First-principles data

r²SCAN predicts that BeCaO₂ (No. 122) (under biaxial strain of +0.5% in the (001) plane) has a volume of 10.2 Å³/atom.
PET-OMAD-S (machine-learned potential) gives LaBiIn₂O₆ (No. 31) (under biaxial strain of -1% in the (010) plane) a volume of 13.8 Å³/atom.
r²SCAN predicts that In₂Ga₂S₃Te (No. 6) has a volume of 25.1 Å³/atom.
GGA-PBEsol predicts that Hf2TlC (P63/mmc) has a volume of 17.4 Å³/atom.
PET-OMAD-S (machine-learned potential) gives Ca2Ga2O5 (Ima2) (-1.2% uniaxial strain along [010]) a volume of 12.0 Å³/atom.
r2SCAN-L predicts that Mn2SnGe (I4mm) (+3% biaxial strain in the (001) plane) has a volume of 15.7 Å³/atom.
r²SCAN predicts that Hf2In2C (R-3m) (+3% biaxial strain in the (0001) plane) has a volume of 20.4 Å³/atom.
r²SCAN gives MgCd₂Hg₂Se₅ (No. 119) (under biaxial strain of +0.8% in the (001) plane) a volume of 28.8 Å³/atom.
r²SCAN gives Ti2S3 (R-3) (-1.5% uniaxial strain along [11-20]) a volume of 17.5 Å³/atom.
r2SCAN+SOC gives TaGeSe₂ (No. 194) a volume of 22.1 Å³/atom.
In the lab, unstrained Hg7O3Cl2 (Pbcm) shows a volume of 22.09 Å³/atom (diffraction). GGA-PBEsol gives hanawaltite (Hg₇O₃Cl₂) (under biaxial strain of +1% in the (001) plane) a volume of 22.2 Å³/atom.
GGA-PBEsol predicts that Mg2Cd3ZnO6 (P2/m) has a volume of 11.8 Å³/atom.
HSE predicts that K₂ScAlF₄Cl₄ (No. 139) has a volume of 20.5 Å³/atom.
GGA-PBEsol gives RuB (P-6m2) a volume of 9.9 Å³/atom.
GGA-PBEsol predicts that MnMoFe₂As₄ (No. 6) has a volume of 14.0 Å³/atom.
Measurements on Na2UF6 (P3) find a volume of 13.01 Å³/atom (diffraction). r²SCAN gives γ-Na₂UF₆ a volume of 13.8 Å³/atom.
r²SCAN gives ZrW₂MoSi₄ (No. 12) a volume of 15.7 Å³/atom.
CHGNet 0.3.0 (machine-learned potential) predicts that RuNi₃Cu₄ (No. 35) has a volume of 11.8 Å³/atom.
r²SCAN predicts that La₆GeTe₃S₂ (No. 12) has a volume of 30.8 Å³/atom.
BEEF-vdW gives Pd₇Pb (No. 225) (at a pressure of 4 GPa) a volume of 16.3 Å³/atom.
Measurements on NiMn (P4/mmm) find a volume of 11.89 Å³/atom (diffraction). DFT-LDA gives NiMn (No. 123) a volume of 10.4 Å³/atom.
Experiment gives NiTi (P21/m) at ambient pressure a volume of 13.73 Å³/atom (diffraction). BEEF-vdW predicts that B2 NiTi (No. 221) (at a pressure of 16 GPa) has a volume of 12.6 Å³/atom.
r²SCAN predicts that HfPt₆Ge₆ (No. 191) has a volume of 16.7 Å³/atom.
MS-PBEl predicts that HfTi3P2 (I4mm) has a volume of 15.4 Å³/atom.